| Formula | Space group | Case | Theory | Remark | Result | experiment |
|---|---|---|---|---|---|---|
| orthorhombic GeS | - | two-dimensional crystal, 3L | HSE06@PBE | - | electron affinity 3.3 eV | GeS (Pnma): electron affinity = 4.11 eV (photoemission ionisation energy minus band gap) |
| Hf$_2$S$_3$O (001) | P2$_1$, monoclinic | 6.6 Å thick film | GGA-PBE | - | ionization potential 5.9 eV | - |
| Sn$_2$GeSe$_6$ | P-31m, trigonal | two-dimensional crystal, 2L | PBE+D3(BJ) | - | mean distance to the nearest neighbour 2.621 Å; height between the outermost atoms 9.133 Å; mean spacing of the layers 6.003 Å | - |
| Ba$_2$AgSb (110) | Fm-3m, cubic | 14.8 Å thick film | r²SCAN | doubtful: it includes the strain energy of another functional's geometry | surface energy 0.5 J/m² | - |
| covellite CuS | P6$_3$/mmc, hexagonal | $\mathrm{V_{S}}^{0}$ defect (5-fold site), periodic cell with 36 atoms | GGA-PBEsol | - | density of states within about 0.4 eV of the Fermi level 0.376 states/eV per atom | - |
| rock-salt RbCl | Fm-3m | - | SevenNet-0 (machine-learned potential) | - | volume 38 Å³ per atom | volume = 35.63 Å³/atom (diffraction) |
| GaS | R-3m, rhombohedral | - | LDA (VWN) | - | calculated smallest direct gap 1.352 eV | GaS (3-layer polytype, R-3m): band gap = 2.55 eV (film, room-temperature photoluminescence) |
| wurtzite CdTe | P63mc | (11-20) surface, 9.2 Å film | HSE06@PBE | - | calculated smallest direct gap 2.353 eV | CdTe (P63mc): band gap = 1.47 eV (film, UV-Vis absorption) |
| Zn$_2$SeTe (11-20) | P3m1, trigonal | 4.2 Å thick film | PET-OMAD-S (machine-learned potential) | - | surface energy 0.3 J/m² | - |
| Au2Ge2Te5 | P-3m1 | - | PET-OMAD-S (machine-learned potential) | - | lowest optical phonon at the zone centre (negative if imaginary) -29.20 cm⁻¹ | - |
| zinc-blende HgSe (110) | - | 8.9 Å thick film | RPBE | - | electron affinity 4.5 eV | - |
| Ru2GeSi | - | (100) film, about 10 Å thick, with Sn for the outermost Ge | GGA-PBE | - | calculated band gap 0.0 eV | - |
| InYAl$_2$N$_4$ | P-42m, tetragonal | $\mathrm{C_{N}}$ defect, C doping level: 12.5% | PBE0@PBE | - | calculated widest gap near the Fermi level 2.588 eV; calculated gap between filled and empty levels 2.588 eV; net spin moment of the cell 1 μB; largest spin moment on one atom 0.229 μB | - |
| Ga$_2$AlAs$_3$ | Cm, monoclinic | $\mathrm{S_{As}}$ defect (site 5 of 6), S doping level: 8.33% | HSE | doubtful | net spin moment of the cell 0.000 μB; largest spin moment on one atom 0.000 μB | - |
| Pt$_2$IrNiSi$_4$ | Pm, monoclinic | - | DFT-LDA | - | calculated band gap 0.0 eV | - |
| TaNbN$_2$ | Cmc2$_1$, orthorhombic | - | r²SCAN | - | lattice constant a 5.762 Å; lattice constant b 5.889 Å; lattice constant c 5.100 Å; density 11.59 g/cm³; mean distance to the nearest neighbour 2.222 Å; shortest distance between two atoms 2.222 Å | - |
| Tl$_3$AsSeS$_2$ | Cm, monoclinic | - | GGA-PBEsol | - | mean electron effective mass 0.24 electron masses | - |
| fluorite CdF$_2$ (111) | Fm-3m, cubic | 15.6 Å thick film | GGA-PBEsol | - | electron affinity 5.2 eV | CdF2 (fluorite, Fm-3m): electron affinity = 4 eV (single crystal, photoemission yield) |
| In$_2$SbBi | R3m, rhombohedral | $\mathrm{Sb_{Bi}}^{0}$ defect, +0.8% equibiaxial strain in (0001) ∥ cubic {111}, supercell size: 28 atoms | GGA-PBEsol | - | mean outward shift of the defect site's first shell of neighbours -0.059 Å; largest shift of a host atom 0.062 Å | - |
| fluorite-type CoSi2 | Fm-3m | - | GGA-PBE | - | density of states within about 0.2 eV of the Fermi level 0.354 states/eV per atom; mean Fermi velocity 7.290 10⁵ m/s | - |
| Janus PtSSe | P3m1, trigonal | - | PET-MAD-S 1.6 (machine-learned potential) | doubtful: it includes the strain energy of another functional's geometry | formation energy -0.4 eV per atom | - |
| KLiBi2Al2Ta2O12 | I4mm | - | GGA-PBE | doubtful | mean electron effective mass 0.44 electron masses | - |
| SnGe$_4$Si (010) | Imm2, orthorhombic | slab thickness 8.2 Å, H-passivated | HSE | - | ionization potential 4.8 eV | - |
| TiAg | C2/m, monoclinic | - | PET-MAD-S 1.6 (machine-learned potential) | - | energy of mixing from Ti and Ag in the P63/mmc structure 119.7 meV/atom | - |